First-principles data

At the LDA level, LaRuSi2 [Cmcm] (compare: structure) shows a DFT-LDA atomic volume of 18.31 Å^3/atom and an E_f (LDA) of -0.847 eV atom⁻¹. At the LDA level, KNaCaLu4O8 [P21/m] (compare: mixture) shows a DFT-LDA atomic volume of 14.52 Å^3/atom and an E_f (LDA) of -3.344 eV atom⁻¹. At the LDA level, AgNiAlBr6 [R3] (compare: mixture) shows a DFT-LDA atomic volume of 23.55 Å^3/atom, an E_f (LDA) of -0.638 eV atom⁻¹ and a largest atomic magnetic moment in the local density approximation of 1.29 μ_B. According to LDA, PdPtIn2 [Fm-3m] (compare: mixture) has a DFT-LDA atomic volume of 16.79 Å^3/atom and an E_f (LDA) of -0.489 eV atom⁻¹. According to LDA, Zr5N6 [P-3m1] (compare: mixture) has a DFT-LDA atomic volume of 11.76 Å^3/atom and an E_f (LDA) of -1.919 eV atom⁻¹. According to LDA, Mo20FeSi42 [P2] (compare: mixture) has a DFT-LDA atomic volume of 12.96 Å^3/atom, an E_f (LDA) of -0.540 eV atom⁻¹ and a largest atomic magnetic moment in the local density approximation of 1.04 μ_B. At the LDA level, hafnium carbodiimide [P42/mnm] (compare: mixture) shows a DFT-LDA atomic volume of 16.61 Å^3/atom and an E_f (LDA) of -0.640 eV atom⁻¹. According to LDA, ScZr2VN4 [I4/mmm] (compare: mixture) has a DFT-LDA atomic volume of 10.69 Å^3/atom, an E_f (LDA) of -1.936 eV atom⁻¹ and a largest atomic magnetic moment in the local density approximation of 0.88 μ_B. At the LDA level, Lu15In4HfN20 [R3m] (compare: mixture) shows a DFT-LDA atomic volume of 12.46 Å^3/atom and an E_f (LDA) of -1.726 eV atom⁻¹. According to LDA, MgGe(BO3)2 [R-3] (compare: mixture) has a DFT-LDA atomic volume of 8.45 Å^3/atom and an E_f (LDA) of -2.620 eV atom⁻¹. At the LDA level, Zr6Os4Hg3 [I4/mmm] (compare: mixture) shows a DFT-LDA atomic volume of 18.23 Å^3/atom and an E_f (LDA) of -0.420 eV atom⁻¹. At the LDA level, Lu6PtGe2Si8 [Pmm2] (compare: mixture) shows a DFT-LDA atomic volume of 17.68 Å^3/atom and an E_f (LDA) of -0.765 eV atom⁻¹. According to LDA, YAl2 [I41/amd] (compare: structure) has a DFT-LDA atomic volume of 21.42 Å^3/atom and an E_f (LDA) of -0.414 eV atom⁻¹. Experiment gives YAl2 (Fd-3m) a formation enthalpy of -160.4 kJ/mol (Calvet calorimetry). According to LDA, MgVOsIr [F-43m] (compare: mixture) has a DFT-LDA atomic volume of 13.45 Å^3/atom and an E_f (LDA) of -0.263 eV atom⁻¹. According to LDA, GeSi8C9 [P3m1] (compare: mixture) has a DFT-LDA atomic volume of 10.30 Å^3/atom and an E_f (LDA) of -0.206 eV atom⁻¹. According to LDA, Pa2Ni9P [Immm] (compare: mixture) has a DFT-LDA atomic volume of 12.51 Å^3/atom and an E_f (LDA) of -0.565 eV atom⁻¹. According to LDA, V36Au12C25 [P31m] (compare: mixture) has a DFT-LDA atomic volume of 10.71 Å^3/atom and an E_f (LDA) of -0.522 eV atom⁻¹. At the LDA level, Mn15FeV4N20 [P4/m] (compare: mixture) shows a DFT-LDA atomic volume of 8.04 Å^3/atom, an E_f (LDA) of -0.584 eV atom⁻¹ and a largest atomic magnetic moment in the local density approximation of 2.21 μ_B. At the LDA level, Sc4Ti15WN20 [P4/m] (compare: mixture) shows a DFT-LDA atomic volume of 9.41 Å^3/atom and an E_f (LDA) of -2.082 eV atom⁻¹. According to LDA, Ti2GaSnC [R3m] (compare: mixture) has a DFT-LDA atomic volume of 15.18 Å^3/atom and an E_f (LDA) of -0.647 eV atom⁻¹. According to LDA, Ta6W5Sn2 [P4/mmm] (compare: mixture) has a DFT-LDA atomic volume of 17.54 Å^3/atom and an E_f (LDA) of -0.072 eV atom⁻¹. According to LDA, Ta2Au6Al [C2/m] (compare: mixture) has a DFT-LDA atomic volume of 16.35 Å^3/atom and an E_f (LDA) of -0.217 eV atom⁻¹. According to LDA, HfFeSb [F-43m] (compare: mixture) has a DFT-LDA atomic volume of 17.85 Å^3/atom, an E_f (LDA) of -0.428 eV atom⁻¹ and a largest atomic magnetic moment in the local density approximation of 0.72 μ_B. At the LDA level, LaBiO [P4/nmm] (compare: mixture) shows a DFT-LDA atomic volume of 23.32 Å^3/atom and an E_f (LDA) of -2.388 eV atom⁻¹. At the LDA level, BiMg16Si7O31F [R3m] (compare: mixture) shows a DFT-LDA atomic volume of 9.52 Å^3/atom and an E_f (LDA) of -3.044 eV atom⁻¹. At the LDA level, TiRhAs [Pnma] (compare: structure) shows a DFT-LDA atomic volume of 14.33 Å^3/atom and an E_f (LDA) of -0.953 eV atom⁻¹. In experiments on it, the volume is 14.88 Å³/atom (diffraction). At the LDA level, ScCuSb [F-43m] (compare: mixture) shows a DFT-LDA atomic volume of 18.67 Å^3/atom and an E_f (LDA) of -0.571 eV atom⁻¹. At the LDA level, KLiPt4Al8 [R-3m] (compare: mixture) shows a DFT-LDA atomic volume of 17.64 Å^3/atom and an E_f (LDA) of -0.797 eV atom⁻¹. According to LDA, ZnGa2GeAs4 [I-4] (compare: mixture) has a DFT-LDA atomic volume of 21.85 Å^3/atom and an E_f (LDA) of -0.221 eV atom⁻¹. According to LDA, PtTe [P63/mmc] (compare: structure) has a DFT-LDA atomic volume of 21.01 Å^3/atom and an E_f (LDA) of -0.205 eV atom⁻¹. Measurements on PtTe (P63/mmc) find a volume of 19.93 Å³/atom (diffraction). According to LDA, Hf2MnIr [Fm-3m] (compare: mixture) has a DFT-LDA atomic volume of 15.67 Å^3/atom and an E_f (LDA) of -0.603 eV atom⁻¹. According to LDA, GeSiO4 [C2/c] (compare: mixture) has a DFT-LDA atomic volume of 11.86 Å^3/atom and an E_f (LDA) of -2.480 eV atom⁻¹.